First-principles data

| Compound | Space group | System | Theory | Theoretical E$_{g}$ [eV] | measured |
|---|---|---|---|---|---|
| GeSi$_{9}$ | I$\bar{4}$m2 | - | optB88-vdW | 0.59 | - |
| B2 MoW | - | -3% uniaxial strain along [111] | LDA | 0.00 | - |
| W$_{2}$SeTe$_{3}$ | P3m1 | - | GW (G₀W₀@PBEsol) | 0.86 | - |
| MgZn3O4 | P3m1 | +2% biaxial strain in the (0001) plane | GW (G₀W₀@PBE) | 2.63 | MgZn3O4 (alloy, P63mc): band gap 3.83 eV (film, optical absorption) |
| SnSi$_{2}$Ge$_{3}$ | Imm2 | - | GW (G₀W₀@PBE) | 0.71 | - |
| HgZn3S4 | P3m1 | -1% biaxial strain in the (10-10) plane | PBE0@PBE | 2.70 | - |
| PtS | P63/mmc | - | PBEsol | 0.00 | PtS (tetragonal, B17, P42/mmc): band gap 0.64 eV (polycrystal, thermal gap, p-type) |
| CuP$_{2}$SbSe$_{6}$ | P$\bar{3}$1c | +1.6% biaxial strain in the (11-20) plane, other dimensions held | PBE0 | 2.32 | - |
| Ag5CuSn2 | Pm | -1% uniaxial strain along [001] | LDA | 0.00 | - |
| β′-MoO$_{3}$ | - | - | PBE0 | 3.24 | MoO3 (Pnma): band gap 2.9 eV (direct) |
| cubic PbCsBr$_{3}$ | Pm$\bar{3}$m | +2.25% shear strain between [001] and [110] | HSEsol | 2.34 | - |
| β-PbO | Pbcm | - | PBE+D3(BJ) | 1.95 | band gap 2.7 eV (β-PbO massicot, orthorhombic) |
| ZnLiSb | P6$_{3}$mc | - | AM05+U | 0.54 | - |
| artroeite (H$_{2}$PbAlO$_{2}$F$_{3}$) | - | - | PBE | 4.50 | - |
| SnZnO$_{3}$ | R32 | -2.4% biaxial strain in the (0001) plane | HSE06@PBE | 2.87 | unstrained SnZnO3 (R-3): band gap 3.7 eV (powder, optical absorption) |
| cubic TaBiBa$_{2}$O$_{6}$ | Fm$\bar{3}$m | +1.6% biaxial strain in the (001) plane | HSE06 | 3.78 | TaBiBa2O6 (R-3): band gap 3.2 eV (film, 40 nm, optical absorption) |